DFT results

Crystal  Symmetry  System  Theory  Remark  Mean atomic volume [Å³/atom]  measured
CdSeTeZn  P3m1  -0.8% uniaxial deformation along [11-20]  SevenNet-0 (machine-learned potential)  -  30  -
N2OTi2  Cmc21  -  SevenNet-l3i5+D3(BJ) (machine-learned potential)  -  16  -
AsMn2  P4/nmm  +2.4% uniaxial deformation along [110]  DFT-PBEsol  -  13  unstrained AsMn2 (P4/nmm): volume = 14.86 Å³/atom (diffraction)
defect chalcopyrite CdIn2Te4  I-4  +1.6% uniaxial strain along [001]  DFT (r2SCAN)  -  37  unstrained CdIn2Te4 (I-4): volume = 34.10 Å³/atom (diffraction)
simple cubic Sb  -  -  DFT-PBE  -  30  volume = 31.55 Å³/atom (diffraction)
B6Sr  Pm-3m  -  SevenNet-l3i5 (machine-learned potential)  -  11  -
B2IrMnP2  P1  -  PET-OMat-S (machine-learned potential)  doubtful: this method may have relaxed the cell to another structure than the given one  11  -
NiIrCo  P3m1  -  PET-OMat-S (machine-learned potential)  -  12  -